Computed values

| Formula | Symmetry | Method | Remark | Magnetization M [μB/atom] | observed |
|---|---|---|---|---|---|
| rhombohedral LuFe2O4 | R-3m | RPBE | in its own antiferromagnetic order | 0.0 | net moment 0.414 μB/atom (a saturated moment, from the magnetisation) |